{"formula": "gallium niobate", "sg": "No. 216", "xc": "PBEsol", "cell volume per atom [A^3/atom]": 25.0, "experiment": "GaNbO4 (C2): volume = 12.59 Å³/atom (diffraction)"}
{"formula": "CuV2O6", "sg": "P-1", "case": "+1% uniaxial strain along [001]", "xc": "MACE-MPA-0+D3(BJ) (machine-learned potential)", "cell volume per atom [A^3/atom]": 12.4}
{"formula": "Al6CuRu", "sg": "No. 225", "xc": "HSE06", "cell volume per atom [A^3/atom]": 14.4}
{"formula": "SiTi2Zn", "sg": "No. 123", "xc": "PBEsol", "cell volume per atom [A^3/atom]": 14.4}